Computed values

Formula  Symmetry  Case  lab value  Method  Remark  Ionization energy [eV]
α-CsHF2  I4/mcm  (100) surface, 15.3 Å film  -  DFT-r2SCAN  -  7.92
ordered Hf0.5Ti0.5O2 (100) surface  C2/m, monoclinic  12.1 Å slab  -  DFT-r2SCAN  -  7.55
MgZn4O5  I4/mmm  (110) surface, 8.5 Å film  -  DFT-r2SCAN  -  5.08
MgCdZnO3 (11-20) surface  P3m1, trigonal  10.1 Å slab  -  DFT-PBE  -  5.47
ordered Sn0.5Ge0.25Si0.25 (11-20) surface  P3m1, trigonal  H-terminated 4.3 Å slab  -  DFT-PBE  -  5.33
PbSnO2  I-4m2, tetragonal  nanosheet, layer count 2  -  rVV10  -  4.47
chalcopyrite AgGaSe2 (110) surface  -  4.2 Å slab  -  DFT-r2SCAN  -  6.29
ordered GaTe0.5Se0.5  R3m, rhombohedral  nanosheet, layer count 3  -  rSCAN  doubtful  4.73
BPS4 (100) surface  I-4, tetragonal  10.6 Å slab  -  DFT-r2SCAN  -  5.76
ordered WSe1.5S0.5  Cm, monoclinic  nanosheet, number of layers: 1  -  DFT-HSE06  doubtful  5.77
Bi3SbS2Te4  Cm  sheet, 1 layer  -  r²SCAN+D3(BJ)  doubtful  5.44
HgZrS3 (11-20) surface  R-3c, rhombohedral  9.9 Å slab  -  WC  -  6.06
ordered Mg0.5Zn0.5O (110) surface  P4/mmm, tetragonal  12.6 Å slab  -  DFT-PBEsol  -  4.44
PbSnSeTe (11-20) surface  R3m, rhombohedral  6.6 Å slab  -  DFT (LDA)  -  4.68
α-PbO2-type SnO2  Pbcn  (010) surface, 8.7 Å film  SnO2 (rutile, P42/mnm): ionisation energy = 8.5 eV  DFT-PBE  -  7.26
zinc-blende Sn0.5Ge0.5 (110) surface  -  H-terminated 4.4 Å slab  -  DFT-r2SCAN  -  5.10
YSc3InN5 (110) surface  I4mm, tetragonal  6.9 Å slab  -  HSE06+D3(BJ)  -  4.04
AlTaO4  -  (001)-oriented film, approximately 10 Å thick  -  DFT (LDA)  -  7.12
ordered MoTe1.5S0.5  Cm, monoclinic  nanosheet, layer count 2  -  DFT (LDA)  doubtful  5.45
YScN2 (110) surface  P4/mmm, tetragonal  11.8 Å slab  -  DFT (LDA)  -  3.56
3R-InSe  -  nanosheet, layer count 2  -  r²SCAN+D4  -  5.91
zinc-blende HgSe  F-43m  (110) surface, 8.7 Å film  HgSe (F-43m): ionisation energy = 5.8 eV (photoelectric threshold)  DFT-PBEsol  -  5.29
B1 CdS (001) surface  -  16.2 Å slab  CdS (P63mc): ionisation energy = 7.21 eV  DFT-PBEsol  -  5.16
ordered Sn0.5Ge0.5O2 (010) surface  P2_1/c, monoclinic  4.6 Å slab  -  PW91  -  8.24
BN  -  (110) film, about 8 Å thick  -  PBE0@PBE  -  7.89
InSb  -  (110) film, about 9 Å thick  -  DFT-PBE  -  4.58
wurtzite GaSb  P63mc  (11-20) surface, 4.3 Å film  GaSb (F-43m): ionisation energy = 4.91 eV  PBE+D3(BJ)  -  4.88
α-quartz SiO2 (0001) surface  -  7.4 Å slab  SiO2 (amorphous): ionisation energy = 9.4 eV  HSE06@PBE  -  9.84
orthorhombic ZnGeN2  Pna21  (100) surface, 5.4 Å film  -  DFT-PBEsol  -  5.73
HgCdSeTe (11-20) surface  R3m, rhombohedral  4.6 Å slab  -  PBE+D3  -  5.30
Ge2SiH  -  sheet, with Br for the outermost H  -  DFT-r2SCAN  -  5.62
Cu2CoO3  Pmmn  (100) surface, 3.8 Å film  -  DFT-PBE  not the ground state  5.85